Simulation summary

According to r2SCAN+rVV10, GeSb2SeTe3 (R3m) (remark: doubtful: it includes the strain energy of another functional's geometry) has a ΔE_f of -0.11 eV per atom.
At the r2SCAN meta-GGA level, Ti-site Sb in Ti3Si3N8 (P-6) (sublattice concentration 1/6) (remark: doubtful: it includes the strain energy of another functional's geometry) shows a ΔE_sub of 6.35 eV.
According to DFT (PBEsol), O-site N (next to 1 In and 3 Zn) in MgZn2In2O6 (R3m) (N doping level: 16.7%) has a length of lattice vector a of 3.394 Å, a lattice parameter c of 41.79 Å, an average bond length at the dopant site (4 nearest neighbors) of 2.066 Å and a change in average atomic volume of -1.130 %.
At the rSCAN level, Na2TaNbO6 (R3) (remark: doubtful: it includes the strain energy of another functional's geometry) shows a ΔE_f of -2.80 eV per atom.
According to DFT (PBE), TiVP4O14 (P1) has a cell volume per atom of 13.4 Å³ per atom.
At the r2SCAN meta-GGA level, Al-site Zn in V2AlC MAX phase (sublattice concentration 1/8) shows a length of lattice vector a of 2.884 Å, a lattice parameter c of 13.13 Å, an average bond length at the dopant site (12 nearest neighbors) of 2.804 Å and a change in average atomic volume of 0.043 %.
At the SevenNet-0 (machine-learned potential) level, the (100) surface of Co2GeSi (P2_1) (9.0 Å thick layer) shows a specific surface energy of 0.94 J/m2.
At the vdW-DF2 level, the (010) surface of SrSO3 (P2_1/m) (13.1 Å thick layer) shows a calculated minimum direct energy gap of 3.806 eV.
At the WC level, Sn-site As (site 1 of 2) in Cu3Sn2Bi (P-3m1) (As doping level: 25%) shows an average DOS within approximately ±0.4 eV of the Fermi level of 0.399 states/eV per atom.
At the HSE06@PBE level, the (11-20) surface of Ge5Si (P3m1) (d_slab = 4.0 Å, hydrogen termination) shows a calculated band-gap energy of 2.53 eV.
At the r2SCAN+rVV10 level, the (11-20) surface of Ca3S2Se (P-6m2) (4.0 Å thick layer) (remark: doubtful: it includes the strain energy of another functional's geometry) shows a specific surface energy of 0.80 J/m2.
According to DFT (PBEsol), TiMo (Cmmm) has an average DOS within approximately ±0.2 eV of the Fermi level of 1.145 states/eV per atom and a ⟨v_F⟩ of 4.627 10⁵ m/s.
According to rev-vdW-DF2, Mo4SSeTe6 (Pm) has a ΔE_f of -0.39 eV per atom.
According to rSCAN, the (010) surface of TiNiAl4 (Amm2) (3.9 Å thick layer) has a vacuum work function of 4.38 eV.
According to SevenNet-0 (machine-learned potential), BaSrTi2O6 (I4mm) (remark: doubtful: the cell and its end members may not have kept one structure) has an energy of mixing ΔE_mix (reference states: BaTiO3 and SrTiO3, both in space group P4mm) of 9.231 meV per atom.
At the PET-MAD-S 1.6+D3(BJ) (machine-learned potential) level, Hf3S4Se2 (C2/m) shows a cell volume per atom of 23.4 Å³ per atom.
At the rev-vdW-DF2 level, Sn2PtSSe5 (P3m1) shows a length of lattice vector a of 3.801 Å and a lattice parameter c of 17.04 Å.
At the DFT (PBE) level, Li2NaAgS2 (P-4m2) shows a highest Γ-point phonon frequency of the simulation cell of 339.0 cm-1 and an energy of mixing ΔE_mix (reference states: LiAgS and LiNaS, both in space group F-43m) of 3.377 meV per atom.
At the HSE06@PBE level, Tl3NbS2Se2 (Fmm2) shows a calculated band-gap energy of 2.51 eV.
According to vdW-DF-cx, Ba3Al2Si2 (Immm) has an average DOS within approximately ±0.2 eV of the Fermi level of 0.469 states/eV per atom.
At the DFT-LDA level, the (100) surface of GaAl (Aem2) (18.3 Å thick layer) shows a vacuum work function of 4.18 eV.
Experimentally, undoped BiSbSe2Te (tetradymite solid solution, R-3m) has a band gap of 0.3 eV (77 K, scanning tunneling spectroscopy). According to r2SCAN+D3(BJ), Se-site P (site 1 of 4) in BiSbSe2Te (Cm) (sublattice concentration 1/12) has a calculated largest energy gap near the Fermi level of 0.544 eV and a calculated energy separation between the highest filled and lowest empty states of 0.000 eV.
According to PET-OMat-S+D3(BJ) (machine-learned potential), a neutral Ga vacancy defect (next to 3 As and 1 P) in In3Ga2P3As2 (Cm) (relative to the pure elements, supercell of 30 atoms) has a defect formation energy of 3.51 eV.
According to DFT-LDA, Si-site Ga in Cd2GeSiO6 (R3) (sublattice concentration 1/4) has a M_tot per cell of 0.999 Bohr magnetons and a max. atomic spin moment m_s of 0.065 Bohr magnetons.
At the MACE-MPA-0 (machine-learned potential) level, CeCu2Ge2 (I4/mmm) shows a ΔE_f of -0.50 eV per atom.
According to MACE-MPA-0 (machine-learned potential), CoCu (P4/mmm) has a Voigt–Reuss–Hill shear modulus of 69.83 GPa, a Young's modulus E in the Hill approximation of 183.3 GPa, a Hill-averaged Poisson ratio of 0.312, a longitudinal sound speed in the polycrystalline material of 5.368 km/s, an isotropic aggregate V_S of 2.805 km/s and an elastic-constant Debye temperature T_D of 414.4 K.
At the DFT (PBEsol) level, Cd substituting for Ca in 6R-CaSi2 (R-3m) (1 in 8) (remark: doubtful: it includes the strain energy of another functional's geometry) shows a ΔE_sub of 2.25 eV.
When the (110) surface of GaSb (F-43m) is measured, the electron affinity is 4.06 eV (single crystal, (110) face, photoelectric threshold minus gap). At the DFT (PBE) level, the (110) surface of GaSb (17.6 Å thick layer) shows an EA of 4.09 eV.
At the r2SCAN meta-GGA level, Si5C3SnGe (Cm) shows an average distance between Ge and its 4 nearest neighbours of 2.505 Å and an average distance between Sn and its 4 nearest neighbours of 2.636 Å.
According to DFT (PBEsol), the (100) surface of HfTiGeSi3 (C2) (4.3 Å thick layer) has a vacuum work function of 4.16 eV.
According to PBE+D3(BJ), Bi substituting for Se in InSbSeTe2 (R3m) (25% Bi) has a length of lattice vector a of 4.274 Å, a lattice parameter c of 27.79 Å, an average bond length at the dopant site (3 nearest neighbors) of 2.978 Å and a change in average atomic volume of 1.169 %.
At the HSE06 hybrid DFT level, Ga2AlSbAs2 (Imm2) shows a calculated band-gap energy of 1.26 eV.